First-principles data

hexagonal close-packed osmium, cobalt at a substitutional site, 1/36 substitution
functional: MACE-MPA-0 (machine-learned potential)
substitution energy: 0.39 eV

hafnium dioxide (HfO₂), thin (001)-oriented layer, about 10 Å thick, with selenium in place of the outermost oxygen
functional: DFT-r2SCAN
electron affinity: 3.96 eV

monoclinic ZrO2 in P21/c, neutral O vacancy (3-fold site), 24-atom cell
functional: BLYP
calculated widest gap near the Fermi level: 2.785 eV
calculated gap between filled and empty levels: 0.663 eV
measured: undoped ZrO2 (P21/c): band gap = 5.5 eV

zincblende indium(III) antimonide in F-43m
functional: DFT (LDA)
lattice constant a: 6.462 Å
density: 5.824 g/cm³
mean distance to the nearest neighbour: 2.798 Å
mean distance from In to its 4 nearest neighbours: 2.798 Å
measured: a = 6.48 Å (300 K), density = 5.8 g/cm³ (zincblende, 300 K)

VCoCu(010) slab in Imm2, d_slab = 10.5 Å
functional: r²SCAN+rVV10
surface energy: 3.37 J/m2

indium metal (In) in R-3m, neutral monovacancy, 27-site supercell
functional: DFT (LDA)
remark: doubtful
density of states within about 0.4 eV of the Fermi level: 0.468 states/eV per atom

diamond cubic elemental silicon(110) slab in Fd-3m, 15.5 Å thick hydrogen-passivated film
functional: HSE06@PBE
electron affinity: 3.48 eV

cuprostibite (dicopper antimonide), substitutional nickel on the copper site (12-fold site), (001)-oriented, in-plane biaxial strain of -1.5%, 1 of 16 sites doped
functional: DFT-PBE
lattice constant a: 3.972 Å
lattice constant c: 6.196 Å
mean distance from the doped site to its 12 nearest neighbours: 2.695 Å
change in volume per atom: -0.656 %

ScIn3N4 in Pm-3m
functional: LAK
calculated band gap: 0.81 eV

NbSSe, neutral sulfur vacancy defect in a sheet, 36-site supercell
functional: DFT-PBEsol
remark: doubtful
work function: 5.44 eV

lithium hydrogen sulfide (LiHS) in Pmc2₁, substitutional antimony on the sulfur site (site 1 of 2), 1/8 substitution
functional: TPSS
net spin moment of the cell: 1 μB
largest spin moment on one atom: 0.315 μB

alpha-WB in I41/amd, P substituting for B, 6.25% P
functional: DFT-PBE
lattice constant a: 3.174 Å
lattice constant c: 17.03 Å
mean distance from the doped site to its 2 nearest neighbours: 2.123 Å
change in volume per atom: 2.100 %

PtNiGeSi in P2₁/m
functional: DFT-PBE
energy of formation: -0.49 eV/atom

ZnO, (110) film, about 10 Å thick, with Cd for the outermost Zn
functional: HSE06@PBE
ionization energy: 6.61 eV

CdSe₂O₅(001) slab in C2/c, d_slab = 10.4 Å
functional: DFT-PBEsol
surface energy: 0.21 J/m2

SnSiGe₄C₆ in Cm
functional: DFT-r2SCAN
volume: 12.3 Å³/atom

Ru₂GeSi(100) slab in P2₁, d_slab = 14.4 Å
functional: PW91
remark: doubtful: it includes the strain energy of another functional's geometry
surface energy: 1.74 J/m2

LaIrGe₃ in I4mm, neutral lanthanum vacancy defect, pure-element reservoirs, 25-atom supercell
functional: TPSS
remark: doubtful: it includes the strain energy of another functional's geometry
defect formation energy: 4.44 eV

TaMoN(100) slab in P4/nmm, d_slab = 4.6 Å
functional: DFT-PBEsol
work function: 4.22 eV

magnesium germanium nitride (MgGeN₂) in P3m1, (11-20) surface, d_slab = 4.8 Å
functional: DFT-PBEsol
ionization energy: 5.26 eV

Li₂Y in Fd-3m, neutral lithium vacancy defect, 24-site supercell
functional: DFT (LDA)
remark: doubtful: the average over energy may be far from the value at the Fermi level itself, and can even change the other way
density of states within about 0.4 eV of the Fermi level: 0.992 states/eV per atom

dicobalt carbide (Co₂C) in Pnnm, (100) surface, d_slab = 10.8 Å
functional: DFT-PBEsol
surface energy: 2.73 J/m2

Cs2Mg2Br3I3 in P-6m2, neutral Cs vacancy (site 2 of 2), 30-atom cell
functional: PBE+D3
remark: doubtful: the moment doesn't fit the electron count, so bands are partly filled on this k-mesh
net spin moment of the cell: 0.551 μB
largest spin moment on one atom: 0.063 μB

hexagonal tungsten monocarbide in P-6m2, substitutional nitrogen on the carbon site, 1/18 substitution
functional: DFT-PBEsol
density of states within about 0.4 eV of the Fermi level: 0.120 states/eV per atom

TaNb₂Sb in Ama2
functional: DFT-r2SCAN
mean distance from Ta to its 14 nearest neighbours: 3.065 Å

HfZrZn₂(110) slab in P4mm, d_slab = 8.7 Å
functional: PW91
density of states within about 0.2 eV of the Fermi level: 0.874 states/eV per atom

AgAl(10-11) slab in R-3m, d_slab = 10.2 Å
functional: DFT (LDA)
remark: doubtful
density of states within about 0.2 eV of the Fermi level: 0.292 states/eV per atom

nickel dibromide (NiBr₂) in R-3m, free-standing 2D crystal, 1 ML
functional: PET-OMat-S+D3(BJ) (machine-learned potential)
cleavage energy: 0.28 J/m2

CdZnO2 in R3m, (11-20) surface, 3.4 Å film
functional: DFT-PBE
surface energy: 0.51 J/m2

rubidium germanium trichloride (RbGeCl₃) in P2₁/m, (100) surface, d_slab = 16.4 Å
functional: SCAN
ionization energy: 6.10 eV

gallium monosulfide (GaS), neutral gallium vacancy defect in a sheet, 36-site supercell
functional: DFT-PBE
net spin moment of the cell: 1 μB
largest spin moment on one atom: 0.139 μB

L10 FePt in P4/mmm, (101) surface, 17.5 Å film
functional: WC
remark: doubtful: it includes the strain energy of another functional's geometry
surface energy: 2.08 J/m2